Calculated properties

The (100) surface of VTiO4 (Cmmm, orthorhombic) (9.7 Å thick film) was studied in GGA-PBEsol, where its average nearest-neighbour interatomic distance equals 1.852 Å, its height difference between the highest and lowest nuclei in the film equals 8.900 Å and its minimum interatomic distance equals 1.766 Å.

The (10-10) surface of wurtzite CuH (12.2 Å thick film) was studied in PBE+D3, where its IP equals 4.33 eV.

Within HSE, the (10-10) surface of Zr2HfS6 (P-3m1, trigonal) (8.1 Å thick film) is found to have a calculated lowest direct band-gap energy E_dir of 2.091 eV.

Y2AlGaO6 (R-3) was studied in GGA-PBE, where its average ε_∞ equals 4.394, its long-wavelength refractive index n_∞ averaged over polarisation directions equals 2.096 and its refractive index difference n_e − n_o equals -0.072.

When WS2 (R3m) is measured, the ionisation energy is 5.74 eV (film, 1 layer). Within HSE03, a sheet of rhombohedral WS2 (layer count 2) (remark: doubtful) is found to have an IP of 5.52 eV.

The (001) surface of RuRhO4 (P21/c) (5.1 Å film) was studied in r²SCAN+rVV10, where its work function Φ equals 5.54 eV.

Cu substituting for Zn in CdZnSe2 (R3m) (1 in 7) was studied in GGA-PBE, where its substitutional energy equals 1.65 eV.

Within PET-OMAD-S+D3(BJ) (machine-learned potential), a sheet of Pt4SeS7 (P3m1) (1 layer) is found to have an enthalpy of formation of -0.31 eV per atom.

The (110) surface of PdPtFe2 (Pmmm, orthorhombic) (8.7 Å thick film) was studied in GGA-PBEsol, where its total magnetic moment per atom equals 1.69 Bohr magnetons per atom.

SnMgAs2 (R3m, rhombohedral) was studied in PET-OMat-S (machine-learned potential), where its c44 equals 15.88 GPa.

Within GGA-PBEsol, a Sn_Si center in low cristobalite (SiO2) (1-in-8 replacement) (remark: doubtful) is found to have an a-axis length of 5.106 Å and a lattice parameter c of 7.162 Å.

Within GGA-PBE, the (100) surface of AgCo3 (Pmmn, orthorhombic) (8.2 Å thick film) is found to have a total magnetic moment per atom of 1.31 Bohr magnetons per atom.

In the lab, AlGaO3 (alloy, R-3c) shows a band gap of 6.45 eV (film, XPS energy-loss onset). Within HSE06@PBE, AlGaO3 (R3c, rhombohedral) is found to have a calculated lowest direct band-gap energy E_dir of 5.383 eV.

Within DFT-LDA, the (010) surface of TiSi (Cmmm) (12.3 Å film) is found to have a DOS within ~0.2 eV of E_F of 0.661 states/eV per atom.

Ca2PbO4 (Pbam) was studied in MACE-MPA-0 (machine-learned potential), where its bulk modulus K equals 107 GPa.

Within DFT-LDA, a sheet of rhombohedral graphite (C) (R-3m, rhombohedral) (layer count 2) (remark: doubtful: the reference from which the result counts may be unsound) is found to have a cleavage energy E_cl of 0.13 J/m2.